DFT results

| Crystal | Symmetry | Case | Theory | Calculated energy band gap [eV] | measured |
|---|---|---|---|---|---|
| Al9 Mo2 Nb1 | Fmmm | - | DFT-r2SCAN | 0.0 | - |
| Mg5 Sr1 | P6/mmm | - | vdW-DF2 | 0.0 | - |
| Ag1 Al2 Na1 S4 | I-4 | (001) biaxial strain, ε∥ = +2%, ε⊥ = 0 | HISS | 4.0 | - |
| Ga6PAs2Sb3 | P3m1 | - | r²SCAN+D4 | 0.0 | - |
| ordered PbGe0.25Sn0.75 | Amm2 | -2.4% (010) biaxial strain | DFT (LDA) | 0.0 | - |
| ordered Sn0.5Ge1.5C | Cm | at a pressure of 4 GPa | DFT-r2SCAN | 0.0 | - |
| ordered LiTlS0.5Te1.5 | C2 | (001) biaxial strain, ε∥ = +1%, ε⊥ = 0 | evGW@r²SCAN | 1.6 | - |
| ordered Ge0.5Sn0.5 | P-6m2 | - | DFT-HSE06 | 0.0 | - |
| ZnSe | R3m | +2% biaxial strain in the (0001) plane, other dimensions held | DFT-r2SCAN | 1.7 | unstrained ZnSe (F-43m): band gap 2.82 eV |
| ordered SrS0.5Te0.5 | R-3m | - | LC-ωPBE | 7.0 | - |
| ordered AlAs0.4Sb0.6 | I-4m2 | -1% (001) biaxial strain | DFT-HSE06 | 1.4 | - |
| Cr2 S6 Ta1 | C2/m | - | DFT-HSE06 | 0.0 | - |